Computed values

We ran LDA (VWN) on Pd$_{2}$AgGa$_{2}$ [P$\bar{3}$m1] and found that its density of electronic states g(E) within roughly 0.2 eV on either side of the Fermi level is 0.361 states/eV per atom. We ran OFR2 on HfZrCSe [P6$_{3}$mc] (in the unit cell of HfZrCS) and found that its density of electronic states g(E) within roughly 0.2 eV on either side of the Fermi level is 0.174 states/eV per atom. We ran DFT-LDA on beta-cobalt aluminide ([110], [001] shear strain component = +1.2%) and found that its density of electronic states g(E) within roughly 0.2 eV on either side of the Fermi level is 0.506 states/eV per atom, its mean Fermi speed is 3.093 10⁵ m/s, its energy difference ΔE with respect to the unstrained lattice is 0.804 meV per atom and its shearing stress (τ) is 1.965 GPa. When Ni2AuSn [Cmcm] is calculated with GGA-PBEsol, the density of electronic states g(E) within roughly 0.2 eV on either side of the Fermi level is 0.549 states/eV per atom, the modulus of rigidity (Hill average) is 36.04 GPa, the aggregate Young's modulus Y (VRH) is 101.0 GPa, the Poisson's ratio from the Hill-averaged bulk and shear moduli is 0.402, the longitudinal sound speed in the polycrystalline material is 4.167 km/s and the transverse acoustic velocity v$_{T}$ in polycrystalline form is 1.690 km/s. We ran optB88-vdW on Pd$_{5}$Sn [R32] and found that its density of electronic states g(E) within roughly 0.2 eV on either side of the Fermi level is 0.669 states/eV per atom. We ran BEEF-vdW on Ir$_{2}$Al$_{3}$ [I4/mmm] and found that its density of electronic states g(E) within roughly 0.2 eV on either side of the Fermi level is 0.565 states/eV per atom, its free-carrier plasma energy averaged over all directions is 4.514 eV, its basal-plane Drude plasma energy ħω_p is 5.327 eV, its Drude plasma frequency for light polarized along c is 2.093 eV, its direction-averaged ρλ is 11.38 10⁻¹⁶ Ω m² and its in-plane ρλ product is 8.217 10⁻¹⁶ Ω m². We ran GGA-PBEsol on Ga$_{4}$NP$_{2}$Sb [P3m1] (under uniaxial strain of -2% in the [1$\bar{1}$00] direction) and found that its density of electronic states g(E) within roughly 0.2 eV on either side of the Fermi level is 0.152 states/eV per atom, its energy difference ΔE with respect to the unstrained lattice is 1.932 meV per atom and its longitudinal stress in uniaxial tension (+) or compression (−) is -1.758 GPa. We ran GGA-PBEsol on HfRh2Al [Fm-3m] and found that its density of electronic states g(E) within roughly 0.2 eV on either side of the Fermi level is 0.765 states/eV per atom and its mean Fermi speed is 3.473 10⁵ m/s. We ran r2SCAN+rVV10 on Ir$_{5}$Rh$_{3}$ [P4/mmm] and found that its density of electronic states g(E) within roughly 0.2 eV on either side of the Fermi level is 0.946 states/eV per atom. We ran r²SCAN on ruthenium monoboride [Immm] and found that its density of electronic states g(E) within roughly 0.2 eV on either side of the Fermi level is 0.292 states/eV per atom, its mean Fermi speed is 6.509 10⁵ m/s, its free-carrier plasma energy averaged over all directions is 5.891 eV and its direction-averaged ρλ is 9.904 10⁻¹⁶ Ω m². When TiNbGaC [P6$_{3}$mc] is calculated with HSE, the density of electronic states g(E) within roughly 0.2 eV on either side of the Fermi level is 0.241 states/eV per atom. We ran DFT-LDA on vanadium monoselenide [P$\bar{6}$m2] and found that its density of electronic states g(E) within roughly 0.2 eV on either side of the Fermi level is 0.844 states/eV per atom and its mean Fermi speed is 3.137 10⁵ m/s. We ran r²SCAN on MgZnSn [F$\bar{4}$3m] and found that its density of electronic states g(E) within roughly 0.2 eV on either side of the Fermi level is 0.195 states/eV per atom, its mean Fermi speed is 9.020 10⁵ m/s, its free-carrier plasma energy averaged over all directions is 4.411 eV and its direction-averaged ρλ is 24.15 10⁻¹⁶ Ω m². We ran LAK on Cu$_{2}$Ta$_{3}$ [P$\bar{3}$m1] and found that its density of electronic states g(E) within roughly 0.2 eV on either side of the Fermi level is 0.666 states/eV per atom. We ran GGA-PBEsol on La$_{2}$CdCu [Amm2] and found that its density of electronic states g(E) within roughly 0.2 eV on either side of the Fermi level is 1.121 states/eV per atom, its mean Fermi speed is 2.451 10⁵ m/s, its free-carrier plasma energy averaged over all directions is 3.284 eV and its direction-averaged ρλ is 15.25 10⁻¹⁶ Ω m². When Ca$_{5}$Mg [P$\bar{6}$2m] is calculated with mBEEF (remark: doubtful: the average over energy may be far from the value at the Fermi level itself, and can even change the other way), the density of electronic states g(E) within roughly 0.2 eV on either side of the Fermi level is 0.850 states/eV per atom. When Hf$_{4}$SnPN$_{2}$ [P$\bar{6}$m2] is calculated with HSE, the density of electronic states g(E) within roughly 0.2 eV on either side of the Fermi level is 0.236 states/eV per atom, the modulus of rigidity (Hill average) is 103.5 GPa, the aggregate Young's modulus Y (VRH) is 260.0 GPa, the single-crystal elastic constant C11 is 290.3 GPa, the single-crystal elastic constant C12 is 114.5 GPa and the single-crystal elastic constant C13 is 118.5 GPa. When TiAl3-type TaPd$_{3}$ is calculated with r²SCAN, the density of electronic states g(E) within roughly 0.2 eV on either side of the Fermi level is 0.338 states/eV per atom and the mean Fermi speed is 5.606 10⁵ m/s. When YScSe2 [R3m] is calculated with GGA-PBEsol, the density of electronic states g(E) within roughly 0.2 eV on either side of the Fermi level is 0.332 states/eV per atom, the mean Fermi speed is 3.008 10⁵ m/s, the modulus of rigidity (Hill average) is 50.10 GPa, the aggregate Young's modulus Y (VRH) is 126.2 GPa, the single-crystal elastic constant C11 is 138.9 GPa and the single-crystal elastic constant C12 is 48.85 GPa. When NbCu [P63/mmc] is calculated with r2SCAN+SOC, the density of electronic states g(E) within roughly 0.2 eV on either side of the Fermi level is 0.534 states/eV per atom and the mean Fermi speed is 2.960 10⁵ m/s. When SrPdAuAg [I-4m2] is calculated with r2SCAN+SOC, the density of electronic states g(E) within roughly 0.2 eV on either side of the Fermi level is 0.252 states/eV per atom and the mean Fermi speed is 8.537 10⁵ m/s. We ran GGA-PBEsol on Mo$_{2}$RhNi [P4/mmm] and found that its density of electronic states g(E) within roughly 0.2 eV on either side of the Fermi level is 0.848 states/eV per atom, its mean Fermi speed is 3.467 10⁵ m/s, its modulus of rigidity (Hill average) is 124.8 GPa, its aggregate Young's modulus Y (VRH) is 325.7 GPa, its single-crystal elastic constant C11 is 361.8 GPa and its single-crystal elastic constant C12 is 253.8 GPa. We ran TPSS on TaCo2Al [Fm-3m] (-1.5% uniaxial strain along [110]) and found that its density of electronic states g(E) within roughly 0.2 eV on either side of the Fermi level is 0.238 states/eV per atom, its mean Fermi speed is 4.225 10⁵ m/s, its spin polarization P close to the Fermi level is 98.30 % and its maximum spin magnetic moment on a single atom is 1.028 Bohr magnetons. Experiment gives unstrained TaCo2Al (Fm-3m) an ordered moment of 0.75 μB (for Co). When HgInBiSe [R3m] is calculated with HSE, the density of electronic states g(E) within roughly 0.2 eV on either side of the Fermi level is 0.043 states/eV per atom.